First-principles data

Within r²SCAN, ZrIr3B4 (P63/m, no. 176) is found to have a size of the Ir NMR quadrupolar coupling CQ of 204 MHz and an Ir NQR frequency ν_NQR (highest line) of 106 MHz. Within r2SCAN + spin-orbit coupling, Zr2CoAl3 (R-3m) is found to have an anisotropy constant K of 0.025 MJ/m³ and a magnetocrystalline anisotropy (MCA) of 0.016 meV per magnetic atom. Within r²SCAN, Sr2Mg3Ir2 (C2/m, no. 12) is found to have a Vzz(Ir) of 16.0 ×10²¹ V/m² and a η of the EFG at Ir of 0.94. a calcium hydride iodide (001) (P4/nmm)/carbon(100) (Fd-3m) heterostructure was studied in r2SCAN+rVV10 with HSE06 band edges, where its valence band step from C to CaHI equals -0.28 eV and its conduction band step from C to CaHI equals -1.67 eV. Within r2SCAN + spin-orbit coupling, NbMnRuSn (F-43m, no. 216) is found to have an orbital contribution to the Mn magnetic moment with spins oriented along the c axis of 0.024 μ_B, an orbital contribution to the Ru magnetic moment with spins oriented along the c axis of 0.009 μ_B and an orbital moment μL of Mn for spins parallel to the a axis of 0.026 μ_B. Co3Mn3S8 (R-3m, no. 166) was studied in r²SCAN, where its shear modulus equals 32.1 GPa and its universal anisotropic index equals 1.4. Within r²SCAN, Ca3Ga2Si3O12 garnet (T = 300 K) is found to have a phonon thermal conductivity (κph) of 8.0 W/(m K), a phonon thermal conductivity for a grain size of 100 nm of 5.0 W/(m K), a lattice thermal diffusivity (D_lat) of 3.0 mm²/s and a percentage contribution of tunneling to thermal conductivity of 16. Within r²SCAN, Ca4SnAs (P4/mmm, no. 123) is found to have a calcium 3d density of states at the Fermi energy per eV per calcium atom of 0.30, a tin 5s density of states at the Fermi energy per eV per tin atom of 0.011, a tin 5p density of states at the Fermi energy per eV per tin atom of 0.046, an arsenic 4s density of states at the Fermi energy per eV per arsenic atom of 0.008 and an arsenic 4p density of states at the Fermi energy per eV per arsenic atom of 0.029. Interstitial Co in HfO2 (Pca21) was studied in r2SCAN with HSE06 band edges, where its (0/-) thermodynamic transition level above the valence band edge equals 4.92 eV and its (0/-) thermodynamic transition level below the conduction band edge equals 1.17 eV. Within r²SCAN, Fe2RhGa (F-43m, no. 216) is found to have a universal anisotropic index of 13. Within r2SCAN with HSE06 band edges, C_O in sanbornite (barium disilicate) (4c (0.34, 0.25, 0.04)) (remark: further charges may be stable) is found to have a (2+/0) thermodynamic transition level above the valence band edge of 0.96 eV. Cs3Ir2O6 (R-3, no. 148) was studied in r²SCAN, where its total spin magnetic moment with spin-orbit coupling equals 0.84 μB per formula unit. germanium dioxide (10-10) (P3121) with a platinum silicide (100) (Pnma) overlayer was studied in r2SCAN+rVV10, where its minimum distance across the interface d_min equals 1.64 Å and its interface dipole potential step ΔV equals -0.57 eV. Within r2SCAN + spin-orbit coupling, iron monoboride (FeB) (Cmcm, no. 63) is found to have an anisotropy constant K of 0.60 MJ/m³ and a magnetocrystalline anisotropy (MCA) of 0.060 meV per magnetic atom. When FeB (Pnma) is measured, the magnetic anisotropy constant is 0.4 MJ/m³ (an effective constant for the orthorhombic crystal, at room temperature). Within r²SCAN, SrCu2(BO3)2 (I-42m) (at 300 K) is found to have a κ_lat (a axis) of 2.4 W/(m K), a lattice thermal conductivity along [010] of 2.4 W/(m K) and a κL along c of 1.2 W/(m K). Within r2SCAN + spin-orbit coupling, KCo2S2 (I4/mmm, no. 139) is found to have an anisotropy constant K of -0.83 MJ/m³ and a magnetocrystalline anisotropy (MCA) of -0.24 meV per magnetic atom.